DFT results

monoclinic Nb4Ti (space group C2/m, No. 12), (100) slab, 20.2 Å film | DFT (LDA) | density of states within about 0.2 eV of the Fermi energy 1.456 states/eV per atom
tetragonal Cu4Ag (space group P4/mmm, No. 123) | DFT (LDA) | density of states within about 0.2 eV of the Fermi energy 0.299 states/eV per atom
PdRhScMg, (110)-oriented slab, about 11 Å thick, with Ag for the outermost Mg | DFT-r2SCAN | density of states within about 0.2 eV of the Fermi energy 0.385 states/eV per atom
NbW, (010) film, about 11 Å thick ({100} on the underlying cubic axes) | DFT-HSE06 | density of states within about 0.2 eV of the Fermi energy 0.751 states/eV per atom
tetragonal NiCoMo2 (space group I4/mmm, No. 139), (100) slab, 5.5 Å film | DFT (LDA) | density of states within about 0.2 eV of the Fermi energy 1.266 states/eV per atom | electron spin polarization in an energy window around EF -3.89 % | max. atomic spin moment ms 0.643 μ_B
AuCu2Sn3 (space group R-3), (11-20) surface, 3.6 Å film | optB88-vdW | density of states within about 0.2 eV of the Fermi energy 0.621 states/eV per atom
orthorhombic InAg2 (space group Pnma, No. 62), (001) slab, 13.2 Å film | HISS | density of states within about 0.2 eV of the Fermi energy 0.323 states/eV per atom
tetragonal WCo2Si2 (space group I4/mmm, No. 139) | DFT-HSE06 | density of states within about 0.2 eV of the Fermi energy 0.366 states/eV per atom
CoAu2Zn5 (space group I4/mmm), (100) surface, 3.9 Å film | DFT-r2SCAN | density of states within about 0.2 eV of the Fermi energy 0.378 states/eV per atom
trigonal ULi2N2 (space group P-3m1, No. 164), (11-20) slab, 5.2 Å film | DFT-r2SCAN | density of states within about 0.2 eV of the Fermi energy 0.342 states/eV per atom | electron spin polarization in an energy window around EF 97.00 % | max. atomic spin moment ms 1.159 μ_B
hexagonal GaSc4C2Sb (space group P-6m2, No. 187), (11-20) slab, 5.0 Å film | vdW-DF3-opt2 | density of states within about 0.2 eV of the Fermi energy 0.402 states/eV per atom
rock-salt NpSb, (001) slab, 9.2 Å film | PBEsol+D3(BJ)-ATM | density of states within about 0.2 eV of the Fermi energy 4.414 states/eV per atom | electron spin polarization in an energy window around EF 97.22 % | max. atomic spin moment ms 3.675 μ_B
hexagonal AlGa2Y6 (space group P-62m, No. 189), (10-10) slab, 6.7 Å film | DFT (LDA) | density of states within about 0.2 eV of the Fermi energy 1.527 states/eV per atom
L12 AgPd3, (311) slab, 10.6 Å film | DFT-PBEsol | density of states within about 0.2 eV of the Fermi energy 1.175 states/eV per atom
orthorhombic CoNbB2 (space group Pnma, No. 62), (010) slab, 7.9 Å film | DFT (LDA) | density of states within about 0.2 eV of the Fermi energy 0.605 states/eV per atom
monoclinic Ag6Pd2Pt (space group C2/m, No. 12), (100) slab, 16.9 Å film | vdW-DF3-opt2 | density of states within about 0.2 eV of the Fermi energy 0.324 states/eV per atom
tetragonal Cu2HfSc3 (space group P4/mmm, No. 123), (110) slab, 6.8 Å film | DFT-HSE06 | density of states within about 0.2 eV of the Fermi energy 0.882 states/eV per atom
alpha-RuI3 (space group R-3, No. 148), 2D sheet, 5 layers | optB88-vdW | density of states within about 0.2 eV of the Fermi energy 1.372 states/eV per atom
NbW2 (space group Cmmm), (100) surface, 9.6 Å film | DFT-HSE06 | density of states within about 0.2 eV of the Fermi energy 0.683 states/eV per atom
cubic PtCaP (space group P213, No. 198), (110) slab, 8.7 Å film | DFT-PBEsol | density of states within about 0.2 eV of the Fermi energy 0.318 states/eV per atom
monoclinic SnNiAuIn (space group C2/m, No. 12), (010) slab, 6.2 Å film | SOGGA | density of states within about 0.2 eV of the Fermi energy 0.534 states/eV per atom
Hf4VN4 (space group I4/m), (100) surface, 13.8 Å film | DFT-r2SCAN | density of states within about 0.2 eV of the Fermi energy 0.434 states/eV per atom
rhombohedral W5Ta2 (space group R-3m, No. 166), (0001) slab, 12.9 Å film | DFT-HSE06 | density of states within about 0.2 eV of the Fermi energy 0.513 states/eV per atom
monoclinic SnRuLa3 (space group P21/m, No. 11), (010) slab, 3.6 Å film | DFT-HSE06 | density of states within about 0.2 eV of the Fermi energy 1.043 states/eV per atom
tetragonal Cu3CoSc4 (space group P4/mmm, No. 123), (110) slab, 4.5 Å film | DFT-HSE06 | density of states within about 0.2 eV of the Fermi energy 0.483 states/eV per atom | max. atomic spin moment ms 1.616 μ_B
Sc5IrZn4 (space group P4/mmm), (110) surface, 9.3 Å film | BEEF-vdW | density of states within about 0.2 eV of the Fermi energy 0.973 states/eV per atom
tetragonal Mn2YSi2 (space group I4/mmm, No. 139) | DFT-PBEsol | density of states within about 0.2 eV of the Fermi energy 0.533 states/eV per atom | electron spin polarization in an energy window around EF -7.78 % | max. atomic spin moment ms 1.761 μ_B [lab value: ordered moment 2.4 μB (for Mn, 80 K, neutron powder diffraction)]
hexagonal Ir (space group P63/mmc, No. 194), (0001) slab, 15.5 Å film | WC | density of states within about 0.2 eV of the Fermi energy 1.260 states/eV per atom
hexagonal Ga3MnCa3Ge2 (space group P-62m, No. 189) | DFT-HSE06 | density of states within about 0.2 eV of the Fermi energy 0.252 states/eV per atom | electron spin polarization in an energy window around EF -33.84 % | max. atomic spin moment ms 4.308 μ_B
Fe4Pt3Pd2 (space group C2/m), (100) surface, 8.0 Å film | r²SCAN+rVV10 | density of states within about 0.2 eV of the Fermi energy 0.704 states/eV per atom | max. atomic spin moment ms 3.515 μ_B
rhombohedral SnHfS2 (space group R-3m, No. 166) | r²SCAN+SOC | density of states within about 0.2 eV of the Fermi energy 0.450 states/eV per atom | average electron speed at the Fermi level 6.789 10⁵ m/s
cubic Ga2ScLa (space group Fm-3m, No. 225) | r²SCAN+SOC | density of states within about 0.2 eV of the Fermi energy 0.466 states/eV per atom | average electron speed at the Fermi level 5.097 10⁵ m/s